DFT results

DFT (r2SCAN) gives MnSn (P4/nmm, No. 129) a G-modulus of 33 GPa and a Young's modulus (Y) of 82 GPa.

DFT (r2SCAN) predicts that rock-salt YS (Fm-3m) has a G-modulus of 48.3 GPa and a Young's modulus (Y) of 125 GPa. As measured, it has a shear modulus of 48.88 GPa (single crystal, isotropic average of ultrasonic single-crystal elastic constants) and a Young's modulus of 125.5 GPa (single crystal, isotropic average of ultrasonic single-crystal elastic constants).

r2SCAN+rVV10 predicts that PtGeS (Pca2$_{1}$, No. 29) has a G-modulus of 88 GPa and a Young's modulus (Y) of 222 GPa.

r2SCAN+U gives V3MoO6 (R3) a G-modulus of 62 GPa and a Young's modulus (Y) of 170 GPa.

r2SCAN+U predicts that BaNd$_{2}$NiO$_{5}$ (Immm, No. 71) has a G-modulus of 63 GPa and a Young's modulus (Y) of 163 GPa.

DFT (r2SCAN) gives LaPt$_{6}$B$_{2}$ (P6/mmm, No. 191) a G-modulus of 48.4 GPa and a Young's modulus (Y) of 133 GPa.

r2SCAN+rVV10 predicts that ordered Sn$_{0.25}$Ge$_{0.75}$Te (R3m, No. 160) has a G-modulus of 24.1 GPa and a Young's modulus (Y) of 59 GPa. Experiment gives Sn0.25Ge0.75Te (alloy, R3m) a shear modulus of 16.5 GPa (resonant ultrasound spectroscopy at room temperature) and a Young's modulus of 42.9 GPa (resonant ultrasound spectroscopy at room temperature).

DFT (r2SCAN) predicts that Y$_{4}$FeGe$_{8}$ (Pmm2, No. 25) has a G-modulus of 49 GPa and a Young's modulus (Y) of 121 GPa.

DFT (r2SCAN) predicts that Mn$_{3}$Co$_{4}$Si (Im-3m, No. 229) has a G-modulus of 128 GPa and a Young's modulus (Y) of 321 GPa.

DFT (r2SCAN) gives FeAl$_{6}$ (Cmcm, No. 63) a G-modulus of 67 GPa and a Young's modulus (Y) of 169 GPa.

DFT (r2SCAN) predicts that L12 Cu$_{3}$Au (Pm-3m, No. 221) has a G-modulus of 53 GPa and a Young's modulus (Y) of 142 GPa. As measured, Cu3Au (fcc, Fm-3m) has a Young's modulus of 114.74 GPa (polycrystal).

DFT (r2SCAN) gives Mg$_{5}$P$_{8}$ (C2/m, No. 12) a G-modulus of 49 GPa and a Young's modulus (Y) of 117 GPa.

DFT (r2SCAN) predicts that wurtzite ZnS (P6$_{3}$mc, No. 186) has a G-modulus of 35 GPa and a Young's modulus (Y) of 92 GPa. Measurements on it find a shear modulus of 33.3 GPa (single crystal) and a Young's modulus of 87.3 GPa (single crystal).

DFT (r2SCAN) predicts that LaPdCuSi2 (I-4m2) has a G-modulus of 65 GPa and a Young's modulus (Y) of 165 GPa.

DFT (r2SCAN) gives Sr$_{3}$Al$_{2}$N$_{4}$ (Pnna, No. 52) a G-modulus of 49 GPa and a Young's modulus (Y) of 126 GPa.

DFT (r2SCAN) gives SrCoRuO5 (P21/c) a G-modulus of 59 GPa and a Young's modulus (Y) of 152 GPa.

DFT (r2SCAN) gives NiPtSi2 (P21/m) a G-modulus of 86 GPa and a Young's modulus (Y) of 224 GPa.

DFT (r2SCAN) predicts that Ba$_{4}$GdCu$_{3}$O$_{9}$ (Pm-3n, No. 223) has a G-modulus of 55 GPa and a Young's modulus (Y) of 142 GPa.

DFT (r2SCAN) gives InGa$_{2}$AlO$_{6}$ (P-1, No. 2) a G-modulus of 75 GPa and a Young's modulus (Y) of 196 GPa.

DFT (r2SCAN) gives Sc$_{2}$Mn$_{3}$Cu$_{9}$As$_{7}$ (P-6, No. 174) a G-modulus of 39 GPa and a Young's modulus (Y) of 104 GPa.

r2SCAN+rVV10 predicts that Sr$_{2}$Ca$_{2}$Sb$_{2}$O (I4/mmm, No. 139) has a G-modulus of 36 GPa and a Young's modulus (Y) of 88 GPa.

DFT (r2SCAN) predicts that Ni$_{2}$TiO$_{4}$ (Fd-3m, No. 227) has a G-modulus of 73 GPa and a Young's modulus (Y) of 195 GPa.

DFT (r2SCAN) gives Sr6BiO8 (Fm-3m) a G-modulus of 51 GPa and a Young's modulus (Y) of 128 GPa.

DFT (r2SCAN) gives LuMn2Ga2C (P4/mmm) a G-modulus of 72.6 GPa and a Young's modulus (Y) of 181 GPa.